Compound  Symmetry  Case  Functional  Remark  Volume [Å³ per atom]  observed
Ga3AlN4  Cm  +1% biaxial strain in the (001) plane  GFN1-xTB (tight binding)  -  12.9  -
t-ZrO₂  -  +2% uniaxial strain along [100]  DFT (PBEsol)  -  11.2  unstrained ZrO2 (P42/nmc): volume = 11.16 Å³/atom (diffraction)
CaRu₂Ge₂  I4/mmm, no. 139  -  DFT (PBE)  -  18.4  -
Au₂PbP₂  Cmcm, no. 63  -  MACE-MPA-0 (machine-learned potential)  -  21.7  volume = 20.64 Å³/atom (diffraction)
InGaAlAs₃  P3m1, no. 156  +0.75% uniaxial strain along [11-20]  SevenNet-0 (machine-learned potential)  -  25.6  -
hexagonal LiO  P6₃/mmc, no. 194  -  DFT (PBEsol)  -  8.0  volume = 8.37 Å³/atom (diffraction)
WTi₃O₈  P2/m, no. 10  at 2.5 GPa  DFT (PBEsol)  -  10.5  -
HfTa₃O₈  Pmmm, no. 47  -  DFT (PBEsol)  -  11.9  -
CSiO₄  P6₃, no. 173  -  DFT (PBEsol)  -  11.6  -
ordered Cs₀.₅Rb₀.₅SrI₃  P4/mmm, no. 123  at 4 GPa  SevenNet-l3i5 (machine-learned potential)  -  44.6  -
beta-LiGaO₂  -  -  DFT-LDA  -  10.8  volume = 10.75 Å³/atom (diffraction)
CdZn₅Te₆  Amm2, no. 38  -  SevenNet-0+D3(BJ) (machine-learned potential)  doubtful: it relaxed to a cell whose proportions differ from the given one's by over 8%  33.6  -
NbZr₂O₆  P-3m1, no. 164  +2.4% biaxial strain in the (0001) plane  PET-OMat-S (machine-learned potential)  -  11.3  -
Fe₂CoNi  P2/m, no. 10  -  EAM (force field)  -  11.3  -
SnGe₂O₆  C222, no. 21  at 2.5 GPa  rigid-ion Morse (force field)  -  18.7  -
Ga₃Al₃N₃As₂P  P31m, no. 157  -1.2% biaxial strain in the (0001) plane  DFT (PBEsol)  -  15.8  -